DFT results

Compound	Symmetry	System	Functional	Remark	Result	observed
molybdenum (111) surface	-	4.5 Å thin film	BLYP	doubtful	E_vac − E_F 3.16 eV	work function = 4.55 eV (bcc, single crystal, (111) face)
Cd3SeTe2	P3m1	-	HSE06@PBE	-	calculated maximum bandgap in the neighbourhood of the Fermi energy 0.887 eV; calculated occupied-unoccupied gap 0.887 eV	-
NbTaVC3 (010) surface	Imm2	4.4 Å thin film	PBEsol	-	mean nearest-neighbor separation 2.086 Å; film thickness (nucleus to nucleus) 2.370 Å; minimum nearest-neighbour distance 2.045 Å	-
ZnWO4	P2/c	-	HSE06@PBE	-	calculated maximum bandgap in the neighbourhood of the Fermi energy 4.816 eV; calculated occupied-unoccupied gap 4.816 eV	-
Ni2AuSn	P4/mmm	-	PBE	-	length of lattice vector a 4.145 Å; unit cell dimension c 3.481 Å	-
Li7Sn2	Cmmm	In substituting for Sn (next to 14 Li), 1 in 8	PBE+rVV10L	doubtful: it includes the strain energy of another functional's geometry	ΔE_sub 0.86 eV	-
ZrNb3C4	R-3m	Sc substituting for Nb (site 2 of 2), 1 in 12	PBE	-	DOS within ~0.4 eV of E_F 0.330 states/eV per atom	-
ordered Sn0.75Si0.25S2	-	neutral sulfur vacancy defect (site 3 of 3) in a sheet, 24-atom host supercell	PBEsol	-	geometric thickness (center to center of the outermost atoms) 3.102 Å; average outward breathing displacement of the defect's nearest neighbours 0.048 Å; maximum change in position of a host atom 0.408 Å	-
CoNiSi4	R-3m	copper atom occupying a nickel lattice site, 1/4 substitution	LDA	-	DOS within ~0.4 eV of E_F 0.222 states/eV per atom	-
2H-WTe2	P63/mmc	As substituting for Te, 1 in 16	PET-OMAD-S (machine-learned potential)	doubtful: it includes the strain energy of another functional's geometry	ΔE_sub 0.33 eV	-
Cr2SOBr2	-	2D sheet	rev-vdW-DF2	-	net spin moment 1.00 μB/atom	-
GaYSc6N8	P-1	-	PBEsol	doubtful: it relaxed to a cell whose proportions differ from the given one's by over 8%	atomic volume 11.4 A^3/atom	-
Ti2GaC MAX phase	P63/mmc	neutral Ga vacancy, 32-atom cell	PBEsol	-	DOS within ~0.4 eV of E_F 0.473 states/eV per atom	-
NiTiGe (100) surface	Pnma	12.2 Å thin film	PET-OMat-S (machine-learned potential)	-	surface formation energy 1.97 J/m^2	-
PdCo2 (100) surface	Immm	5.2 Å thin film	MEAM (force field)	-	surface formation energy 2.20 J/m^2	-
L10 FeNi	P4/mmm	-	MEAM (force field)	-	atomic volume 11.5 A^3/atom	volume = 11.49 Å³/atom (diffraction)
GeSb2Te4	R3m	-	r2SCANh	-	calculated maximum bandgap in the neighbourhood of the Fermi energy 0.604 eV; calculated occupied-unoccupied gap 0.604 eV	-
LuYO3 (11-20) surface	P63/mmc	7.3 Å thin film	PBEsol	-	mean nearest-neighbor separation 2.112 Å; film thickness (nucleus to nucleus) 5.579 Å; minimum nearest-neighbour distance 2.018 Å	-
PdTiGe	P31m	neutral germanium vacancy defect (next to 6 Pd and 3 Ti), 27-atom host supercell, chemical potentials taken from the elemental phases	PBEsol	-	energy of formation 1.55 eV	-
ordered NiSi0.5Ge0.5 (010) surface	Pmc21	17.2 Å thin film	PBE	-	surface formation energy 1.87 J/m^2	-
ordered Cs0.5K0.5Cl	P4/mmm	-	PET-MAD-S 1.6 (machine-learned potential)	doubtful: the cell and its end members may not have kept one structure	E_mix (ref. CsCl and KCl, both Pm-3m) 43.39 meV per atom	-
ScLaTe	-	(100) slab, ca. 9 Å thick, in the ordered crystal's own setting, outermost Sc sites occupied by Nb	PBE	-	E_vac − E_F 3.06 eV	-
w-boron nitride	P63mc	sulfur atom occupying a nitrogen lattice site, 1/36 substitution	r2SCAN+rVV10	doubtful: the moment doesn't fit the electron count, so bands are partly filled on this k-mesh	total magnetic moment per cell 0.778 μB; highest spin magnetic moment among all atomic sites 0.038 μB	-
TiCoCu2	Pmmm	(110) surface, 6.5 Å film	PBE	-	DOS within ~0.2 eV of E_F 0.970 states/eV per atom; spin polarisation near the Fermi level -21.38 %; highest spin magnetic moment among all atomic sites 0.999 μB	-